First-principles data

Compound, Symmetry, System, Functional, Volume [Å³/atom], measured
CoPuC2, Amm2, (001) plane strained biaxially by +0.75%, vdW-DF2, 13.6, -
AlGa2B2As5, R3m, -, PBEsol, 19.0, -
PtYSiGe, C2/m, -, r²SCAN, 18.8, -
Sn2TiWSe8, C2/m, (001) plane strained biaxially by +1%, PBEsol, 25.0, -
Al5InAs5Sb, Cm, +1.6% [010] uniaxial strain, r²SCAN, 25.0, -
Sn3AgNi2Pd6, C2/m, -, r²SCAN, 15.6, -
L12-ordered AgCu3, -, -, LDA, 12.2, -
Au3Ge, Pmmn, -, PET-OMat-S (machine-learned potential), 18.1, -
PtCo2, P-3m1, (0001) plane strained biaxially by +2%, MEAM (force field), 13.0, -
Sn2V2S7Se, P3m1, at p = 1 GPa, rVV10, 20.8, -
naphthalene, P2_1/c, at p = 0.5 GPa, r2SCAN+D3(BJ), 8.8, "C10H8 (P21/c) at ambient pressure: volume = 9.51 Å³/atom (293 K, diffraction)"
Ir2Sc4Li, R-3m, -, PBEsol, 18.6, -
In2AgNi2Pd3, R3m, -, SevenNet-0 (machine-learned potential), 16.0, -
BiIn3Au2Co10, Pmmm, -, PBEsol, 13.6, -
InCuAg2, P3m1, -, r²SCAN, 17.5, -
TaZrSe2Te2, P-3m1, at p = 0.5 GPa, r2SCAN+rVV10+SOC, 25.9, -
Cu3KS2, R-3m, -, PBEsol, 17.8, Cu3KS2 (C2/m): volume = 18.23 Å³/atom (diffraction)
K4Au2PBi, Amm2, -, r²SCAN, 32.2, -
FeTi5, Cmmm, -, HSE12s, 15.6, -
zinc-blende ZnPo, -, -, HSE06, 32.1, volume = 31.39 Å³/atom (diffraction)
Cr3MnSe8, R-3m, -3% biaxial strain in the (0001) plane, r2SCAN+rVV10, 20.4, -
CuAgIr4, Amm2, +1.2% [010] uniaxial strain, PBEsol, 14.1, -
C8H6CrS4, P-1, -, rVV10, 14.6, -
SnGa, P-6m2, -, MS-PBEl, 22.5, -